Calculated properties

[DFT (PBE)] Sr2NbSnO6 [Fm-3m]: calculated density = 5.471 g/cm3, mean distance to the closest neighbouring atom = 2.205 Å, a = 8.369 Å, mean distance between the niobium site and the 6 closest atoms = 1.991 Å
[DFT (PBE)] TiCuAl [P3m1]: calculated density = 5.107 g/cm3, mean distance to the closest neighbouring atom = 2.691 Å, a = 2.779 Å, lattice constant c = 6.730 Å, mean distance between the copper site and the 12 closest atoms = 2.744 Å
[DFT (PBEsol)] B2 TiRu [Pm-3m], +1.6% biaxial strain in the (110) plane: calculated density = 8.602 g/cm3, mean distance to the closest neighbouring atom = 2.627 Å, shortest Ti nearest-neighbour distance = 2.627 Å, maximum distance from Ti to its first-shell neighbors = 2.680 Å, perpendicular strain ε⊥ along the (110) normal = -1.450 %
[DFT (PBEsol)] Nb2AgCu [#99]: calculated density = 9.186 g/cm3, mean distance to the closest neighbouring atom = 2.726 Å, a = 3.325 Å, lattice constant c = 5.842 Å, mean distance between the niobium site and the 14 closest atoms = 2.956 Å
[DFT (PBEsol)] Au3CuSi4 [P2/m]: calculated density = 9.448 g/cm3, mean distance to the closest neighbouring atom = 2.479 Å, b lattice parameter = 3.859 Å, lattice constant c = 6.575 Å, lattice parameter β (conventional cell) = 93.20 degrees, mean distance between the silicon site and the 6 closest atoms = 2.580 Å
[DFT (PBE)] ordered Ta0.5Nb0.5C [#187]: calculated density = 9.356 g/cm3, mean distance to the closest neighbouring atom = 2.146 Å, a = 3.717 Å, lattice constant c = 4.418 Å, mean distance between the carbon site and the 4 closest atoms = 2.162 Å
[DFT (PBE)] Ga3AlSe6 [Cm]: calculated density = 4.667 g/cm3, mean distance to the closest neighbouring atom = 2.457 Å, a = 18.79 Å, b lattice parameter = 3.747 Å, lattice constant c = 7.312 Å, lattice parameter β (conventional cell) = 101.0 degrees
[rev-vdW-DF2] ordered In0.5Ga0.5Te [#108]: calculated density = 6.066 g/cm3, mean distance to the closest neighbouring atom = 2.857 Å, a = 8.425 Å, lattice constant c = 6.784 Å, minimum pair distance r_min around Ga sites = 2.679 Å
[DFT (PBE)] AuIn2 [#139]: calculated density = 9.915 g/cm3, mean distance to the closest neighbouring atom = 3.031 Å, a = 3.350 Å, lattice constant c = 12.73 Å, mean distance between the gold site and the 12 closest atoms = 3.137 Å; vs observed: AuIn2 (Fm-3m): density = 10.3 g/cm³
[DFT (PBE)] Hf3VB4 [#6]: calculated density = 10.80 g/cm3, mean distance to the closest neighbouring atom = 2.132 Å, a = 4.834 Å, b lattice parameter = 3.153 Å, lattice constant c = 6.354 Å, lattice parameter β (conventional cell) = 91.62 degrees
[DFT (PBEsol)] La3GeI5 [P-1]: calculated density = 5.308 g/cm3, mean distance to the closest neighbouring atom = 3.014 Å, a = 8.454 Å, b lattice parameter = 9.793 Å, lattice constant c = 9.904 Å, average distance from the Ge site to the atoms in its nearest-neighbour shell = 2.316 Å
[DFT-LDA] Sr2TiMnO6 [#123] (remark: not the ground state): calculated density = 5.639 g/cm3, mean distance to the closest neighbouring atom = 2.038 Å, a = 3.815 Å, lattice constant c = 7.567 Å, mean distance between the strontium site and the 12 closest atoms = 2.691 Å
[DFT-LDA] ordered Ga0.4Al0.6P [#160]: calculated density = 3.123 g/cm3, mean distance to the closest neighbouring atom = 2.346 Å, a = 3.836 Å, lattice constant c = 46.98 Å, mean distance between the phosphorus site and the 4 closest atoms = 2.349 Å
[r2SCAN meta-GGA] MoCu [#129]: calculated density = 9.514 g/cm3, mean distance to the closest neighbouring atom = 2.566 Å, a = 3.172 Å, lattice constant c = 5.534 Å, mean distance between the molybdenum site and the 14 closest atoms = 2.823 Å
[DFT (PBE)] 3C-SiC [#216]: calculated density = 3.156 g/cm3, mean distance to the closest neighbouring atom = 1.899 Å, a = 4.386 Å, minimum pair distance r_min around Si sites = 1.899 Å; vs observed: density = 3.2 g/cm³ (3C, 300 K), a = 4.358 Å (β)
[DFT (PBE)] HfTi3MoN5 [#160]: calculated density = 8.001 g/cm3, mean distance to the closest neighbouring atom = 2.147 Å, a = 3.059 Å, lattice constant c = 37.51 Å, mean distance between the molybdenum site and the 6 closest atoms = 2.186 Å
[DFT (PBEsol)] Y3AlN4 [Pm-3m]: calculated density = 5.481 g/cm3, mean distance to the closest neighbouring atom = 2.366 Å, a = 4.732 Å, mean distance between the yttrium site and the 6 closest atoms = 2.366 Å
[DFT (PBEsol)] tetragonal PbTiO3 [#99]: calculated density = 8.011 g/cm3, mean distance to the closest neighbouring atom = 1.997 Å, a = 3.870 Å, lattice constant c = 4.194 Å, minimum pair distance r_min around Pb sites = 2.514 Å; vs observed: density = 7.82 g/cm³ (macedonite, tetragonal perovskite), a = 3.904, c = 4.152 Å (tetragonal perovskite, 300 K)
[DFT (PBE)] ordered Mg0.5Zn0.5F2 [#88]: calculated density = 3.953 g/cm3, mean distance to the closest neighbouring atom = 1.968 Å, a = 5.013 Å, lattice constant c = 11.08 Å, mean distance between the magnesium site and the 8 closest atoms = 2.261 Å
[PBE+D3(BJ)] HfSSe [P-3m1], P-3m1 order with 12% unlike pairs: calculated density = 7.015 g/cm3, mean distance to the closest neighbouring atom = 2.601 Å, a = 3.657 Å, lattice constant c = 23.67 Å
[DFT (PBE)] CuCo6Ni5 [P3m1]: calculated density = 8.971 g/cm3, mean distance to the closest neighbouring atom = 2.467 Å, a = 2.496 Å, lattice constant c = 24.38 Å, mean distance between the copper site and the 12 closest atoms = 2.524 Å
[PBE+D3(BJ)] ZrSnTe4 [#10]: calculated density = 6.537 g/cm3, mean distance to the closest neighbouring atom = 2.904 Å, a = 6.349 Å, b lattice parameter = 3.919 Å, lattice constant c = 7.353 Å, lattice parameter β (conventional cell) = 90.64 degrees
[DFT (PBEsol)] Au2Si [#194]: calculated density = 14.03 g/cm3, mean distance to the closest neighbouring atom = 2.684 Å, a = 4.455 Å, lattice constant c = 5.814 Å, mean distance between the silicon site and the 11 closest atoms = 2.841 Å
[DFT (PBE)] Pt2Hg2O7 [#227]: calculated density = 10.98 g/cm3, mean distance to the closest neighbouring atom = 2.055 Å, a = 10.30 Å, mean distance between the platinum site and the 6 closest atoms = 1.989 Å
[DFT (PBEsol)] SnSSe [#1]: calculated density = 4.420 g/cm3, mean distance to the closest neighbouring atom = 2.459 Å, a = 6.566 Å, b lattice parameter = 6.643 Å, lattice constant c = 8.152 Å, mean distance between the tin site and the 4 closest atoms = 2.480 Å
[r2SCAN meta-GGA] CdAlGaTe4 [#82]: calculated density = 5.175 g/cm3, mean distance to the closest neighbouring atom = 2.666 Å, a = 6.231 Å, lattice constant c = 11.89 Å, mean distance between the gallium site and the 4 closest atoms = 2.646 Å
[DFT (PBE)] hexagonal diamond Si [#194]: calculated density = 2.275 g/cm3, mean distance to the closest neighbouring atom = 2.366 Å, a = 3.855 Å, lattice constant c = 6.371 Å, mean distance between the silicon site and the 4 closest atoms = 2.370 Å; vs observed: a = 3.8, c = 6.28 Å (Si(IV), hexagonal hP4, 293 K, metastable phase); Si (diamond, Fd-3m): density = 2.328 g/cm³ (298 K)
[r2SCAN meta-GGA] Ca4Bi2O [#139]: calculated density = 5.309 g/cm3, mean distance to the closest neighbouring atom = 2.714 Å, a = 4.744 Å, lattice constant c = 16.52 Å, mean distance between the bismuth site and the 9 closest atoms = 3.335 Å; vs observed: a = 4.719 Å
[DFT (PBE)] Ge2Sn5C5 [#8]: calculated density = 5.857 g/cm3, mean distance to the closest neighbouring atom = 1.984 Å, a = 20.93 Å, b lattice parameter = 3.088 Å, lattice constant c = 7.150 Å, lattice parameter β (conventional cell) = 101.4 degrees
[DFT (PBEsol)] spinel Sc2MnSe4, uniaxially strained by -1.5% along [001]: calculated density = 4.655 g/cm3, mean distance to the closest neighbouring atom = 2.531 Å, shortest Sc nearest-neighbour distance = 2.676 Å, maximum distance from Sc to its first-shell neighbors = 2.686 Å, average strain perpendicular to the loading direction = 0.626 %
[DFT (PBEsol)] A15 Nb3Si [#223]: calculated density = 7.860 g/cm3, mean distance to the closest neighbouring atom = 2.605 Å, a = 5.061 Å, mean distance between the niobium site and the 14 closest atoms = 2.941 Å; vs observed: a = 5.12 Å (A15, metastable, made by explosive compression); Nb3Si (Ti3P type, P42/n): density = 7.53 g/cm³
[DFT (PBE)] AgBeP [#129]: calculated density = 5.587 g/cm3, mean distance to the closest neighbouring atom = 2.346 Å, a = 3.701 Å, lattice constant c = 6.416 Å, mean distance between the silver site and the 9 closest atoms = 2.879 Å